Computed values

With r²SCAN, we obtain for Ni5Al (Pmmn, No. 59) a DOS within ~0.4 eV of EF of 0.943 states/eV per atom, a spin polarisation in the vicinity of the Fermi level of -51.74 % and a maximum atom-resolved spin moment of 0.463 Bohr magnetons.

With r²SCAN+SOC, we obtain for Zr2AuC (P63/mmc, No. 194) a DOS within ~0.4 eV of EF of 0.650 states/eV per atom.

With WC, we obtain for Ru2Rh3Co5 (P3m1) a DOS within ~0.4 eV of EF of 1.232 states/eV per atom, a spin polarisation in the vicinity of the Fermi level of -10.60 % and a maximum atom-resolved spin moment of 1.784 Bohr magnetons.

Calculations on a (010)-oriented Ni5Ge surface (Cmmm, No. 65) (5.2 Å slab) with GGA-PBEsol yield an average nearest-neighbour interatomic distance of 2.418 angstrom, a slab thickness between the outermost nuclei of 3.336 angstrom and a separation of the closest pair of atoms of 2.416 angstrom.

Calculations on a (100)-oriented In2Ga2BAs5 surface (I-4m2, No. 119) (4.0 Å slab) with r²SCAN+D3(BJ) yield an ionization potential of 4.85 eV.

With HSE, we obtain for a (001)-oriented EuSnF7 surface (P21, No. 4) (8.1 Å slab) a net spin moment of 0.67 μB/atom.

With r²SCAN, we obtain for the neutral V(Pt) defect (next to 8 Al and 2 Ir) in IrPt2CuAl8 (C222, No. 21) (36 atoms/cell) a DOS within ~0.4 eV of EF of 0.376 states/eV per atom.

With LDA+SOC, we obtain for a (10-10)-oriented CoAl5 surface (P-3m1, No. 164) (4.9 Å slab) (remark: doubtful: it includes the strain energy of another functional's geometry) a γ_surf of 1.24 J m-2.

With PET-OMat-S (machine-learned potential), we obtain for the (110) surface of WIr5Al4 (P4/mmm) (6.2 Å film) a γ_surf of 2.24 J m-2.

With MACE-MPA-0 (machine-learned potential), we obtain for HfZrCTe (P-3m1, No. 164) (remark: without LO-TO splitting) a maximum zone-center phonon frequency (no LO-TO splitting) of 430 cm-1.

With r²SCAN, we obtain for the (11-20) surface of Ti2Ni3Si4 (P-3m1) (5.7 Å film) a DOS within ~0.2 eV of EF of 0.514 states/eV per atom.

Calculations on the (001) surface of Rb2CrCl4 (I4/mmm) (7.9 Å film) with TM yield a workfunction of 2.49 eV.

Calculations on the In(Mo) defect in molybdenum diphosphide (MoP2) (Cmc21, No. 36) (with 25% indium) with r²SCAN yield a lattice parameter a of 3.396 angstrom, a b-axis length of 11.29 angstrom, a lattice constant c of 5.049 angstrom, an average distance from the dopant site to its 7 nearest neighbors of 2.821 angstrom and a ΔV/V (per-atom volumes) of 9.160 %.

With BEEF-vdW, we obtain for the Y(Ba) defect in cubic barium zirconate (Pm-3m, No. 221) (site fraction 1/8) (remark: doubtful: it includes the strain energy of another functional's geometry) a substitution energy of 1.77 eV.

Calculations on a (001)-oriented rutile magnesium fluoride surface (P42/mnm, No. 136) (13.8 Å slab) with r²SCAN yield an E_vac − E_CBM of 1.23 eV.

Calculations on Zr substituting for Hf (site 4 of 4) in Hf4TiV2N7 (R3m) (25% Zr) with AM05 (remark: not the ground state; doubtful) yield a DOS within ~0.4 eV of EF of 0.482 states/eV per atom.

Calculations on the C(O) defect (site 3 of 3) in SrTa4O11 (P6322, No. 182) (site fraction 1/22) with r²SCANh (remark: doubtful: differences from other cells or methods may come from unequal k-meshes, smearings or other settings) yield a maximum atom-resolved spin moment of 0.773 Bohr magnetons.

Calculations on Zr4TiIn3 (I4/mmm, No. 139) with HSE03 yield a calculated Eg of 0.00 eV.

Calculations on a (110)-oriented TiNbSi4 surface (F222, No. 22) (8.3 Å slab) with GGA-PBEsol yield an average nearest-neighbour interatomic distance of 2.494 angstrom, a slab thickness between the outermost nuclei of 7.481 angstrom and a separation of the closest pair of atoms of 2.436 angstrom.

Calculations on Ba2Pd6BAs (C2/m, No. 12) with r²SCAN+SOC yield a DOS within ~0.4 eV of EF of 0.483 states/eV per atom.

With GGA-PBEsol, we obtain for La2CuAuIn6 (Amm2, No. 38) an average volume per atom of 24.0 A^3/atom.

Calculations on the (010) face of silver indium selenide (AgInSe2) (Pna21, No. 33) (17.1 Å slab) with LAK (remark: doubtful: it includes the strain energy of another functional's geometry) yield a γ_surf of 0.37 J m-2.

With HSE, we obtain for a (100)-oriented Rb2CuAuCl6 surface (I4/mmm, No. 139) (7.0 Å slab) a γ_surf of 0.08 J m-2.

When La2CrO6 (C2/c) is measured, the band gap is 2.39 eV (powder, diffuse reflectance absorption edge). With HSE, we obtain for La2CrO6 (C2/c, No. 15) a calculated Eg of 3.54 eV.

Calculations on Ta2V2Si4AsP3 (I4mm) with r²SCAN yield an average volume per atom of 14.4 A^3/atom.

With GW (G₀W₀@HSE06), we obtain for the neutral V(O) defect (site 6 of 8) in ordered Sn6Ge0.5Si0.5O8 (P3m1, No. 156) (30 atoms/cell) a calculated widest band gap in the vicinity of the Fermi level of 1.867 eV and a calculated occupied-unoccupied gap of 1.867 eV.

Calculations on the (100) surface of Ra2ZrO4 (I4/mmm) (10.5 Å film) with r²SCAN yield a γ_surf of 0.97 J m-2.

Calculations on ZrTiVSe6 (Cm) with r²SCAN+D3(BJ) yield a density ρ of 5.279 g/cc, an average nearest-neighbour interatomic distance of 2.550 angstrom, a lattice parameter a of 16.16 angstrom, a b-axis length of 3.577 angstrom, a lattice constant c of 7.572 angstrom and a conventional unit-cell parameter β of 107.4 degrees.

With r²SCAN, we obtain for a (100)-oriented La3Ni2N3P2 surface (I4/mmm, No. 139) (3.8 Å slab) a workfunction of 2.47 eV.

Calculations on the neutral V(Hf) defect (15-fold site) in Hf4Al3 (Cmmm, No. 65) (28 atoms/cell) with LAK yield a DOS within ~0.4 eV of EF of 0.560 states/eV per atom.

Calculations on the Te(Se) defect in Cd6S5Se (P2/m, No. 10) (site fraction 1/4) with HSE yield a substitution energy of 0.81 eV.

With HSE, we obtain for a (101)-oriented Ga8Sn surface (I4/mmm, No. 139) (8.0 Å slab) (remark: doubtful) a DOS within ~0.2 eV of EF of 0.214 states/eV per atom.